According to DFT-r2SCAN, SrPdIn (Pnma) has an electron-phonon coupling strength of 0.30, a share of the total EPC constant due to the three lowest-frequency phonon branches of 22 %, a Tc of 0.00 K, a superconducting Tc from anisotropic theory of 0.00 K, an electronic heat capacity coefficient renormalised by electron-phonon coupling of 4.3 mJ/(K² mol of formula units) and a D(EF) including both spins of 0.46 per eV per atom. At the DFT-r2SCAN level, Tb2O3 (No. 206) (remark: without LO-TO splitting) shows a highest-frequency Γ mode without LO–TO splitting of 589 cm^-1. Experiment gives it a highest zone-centre phonon of 576.4 cm⁻¹ (C-type cubic bixbyite, Raman scattering). At the r2SCAN+U level, FePtSbO6 (P-31c) shows an rms vibrational amplitude of iron along a single axis at T = 298 K of 0.064 angstrom, an rms vibrational amplitude of platinum along a single axis at T = 298 K of 0.048 angstrom, an rms vibrational amplitude of antimony along a single axis at T = 298 K of 0.053 angstrom and an rms vibrational amplitude of oxygen along a single axis at T = 298 K of 0.069 angstrom. At the r2SCAN+U level, NaCr3O8 (C2/m) shows an rms vibrational amplitude of sodium along a single axis at T = 298 K of 0.138 angstrom, an rms vibrational amplitude of chromium along a single axis at T = 298 K of 0.081 angstrom and an rms vibrational amplitude of oxygen along a single axis at T = 298 K of 0.113 angstrom. At the r2SCAN + spin-orbit coupling level, holes in ZnScF5 (C2/c) shows a Seebeck coefficient at 300 K and a carrier concentration of 1e+18 cm⁻³ of 658 μV/K, a Seebeck coefficient at 300 K and a carrier concentration of 1e+19 cm⁻³ of 460 μV/K, a Seebeck coefficient at 300 K and a carrier concentration of 1e+20 cm⁻³ of 269 μV/K and a Seebeck coefficient at 300 K and a carrier concentration of 1e+21 cm⁻³ of 116 μV/K. At the r2SCAN+U level, CsCr(CO3)2 (No. 148) shows a root-mean-square displacement of oxygen along the c axis at 298 K of 0.124 angstrom and a square root of the mean-square displacement (MSD) of O along an axis normal to c at 298 K of 0.087 angstrom. At the HSE06 + spin-orbit coupling level, holes in Zn2(PO4)(OH) (P-1) shows a maximum power factor per unit relaxation time (PF/τ) at 300 K of 15 ×10¹⁰ W/(m K² s), a maximum power factor per unit relaxation time (PF/τ) at 600 K of 22 ×10¹⁰ W/(m K² s) and a maximum power factor per unit relaxation time (PF/τ) at 900 K of 24 ×10¹⁰ W/(m K² s). According to DFT-r2SCAN, CaGa (No. 63) (remark: without LO-TO splitting) has a highest-frequency Γ mode without LO–TO splitting of 214 cm^-1. According to DFT-r2SCAN, Ag3P11 (Cm) (at 300 K) has a cutoff frequency for 50% of the phonon heat transport of 29 cm^-1 and a cutoff frequency for 90% of the phonon heat transport of 130 cm^-1. At the r2SCAN + spin-orbit coupling level, SbAs3Se6 (No. 11) (remark: The undoped crystal's own electrons and holes change the coefficient by 10 μV/K or more up to 10¹⁸ per cm³ at 600 K and up to 10¹⁹ at 900 K, and the second set's often at heavier doping and lower temperature too. Those values, of which some even have their sign reversed, hang on the gap, and on giving electrons and holes the same relaxation time. r2SCAN usually makes a gap too narrow. HSE06 gives these bands a gap of 0.91 eV) shows an undoped electrical conductivity over relaxation time at 300 K of 2e-05 ×10¹⁸ per Ω m s, an undoped electrical conductivity over relaxation time at 600 K of 0.021 ×10¹⁸ per Ω m s and an undoped electrical conductivity over relaxation time at 900 K of 0.25 ×10¹⁸ per Ω m s. At the r2SCAN+rVV10 and r2SCAN level, NiP2Se6 (C2) shows a maximum e31,f of a clamped film of 0.15 C/m2 and a maximum thin-film energy harvesting figure of merit of 0.13 GPa. According to r2SCAN+rVV10 and r2SCAN, NaSrAs (No. 189) (remark: signs depend on the cell's orientation) has a piezoelectric modulus e11 of -0.10 C/m2.